DFT results

## Cs3Mg2NiF9 (space group P63/mmc)
PBE+U results
net spin moment: 0.1 μ_B/atom

## Re2RuPtSi2 (space group Pmn21), under biaxial strain of +0.8% in the (010) plane
PBEsol results
volume: 14 Å³/atom

## HfTi2VO8 (space group Cmmm), under biaxial strain of -0.8% in the (010) plane
PET-OMat-S (machine-learned potential) results
strain energy: 2.531 meV per atom
mean in-plane normal stress in the tension-positive convention: -4.684 GPa

## 8H-zinc monosulfide (space group P63mc), under biaxial strain of -3% in the (0001) plane
Stillinger-Weber (force field) results
volume: 19 Å³/atom
experiment: unstrained ZnS (8-layer polytype, P63mc): volume = 19.71 Å³/atom (diffraction)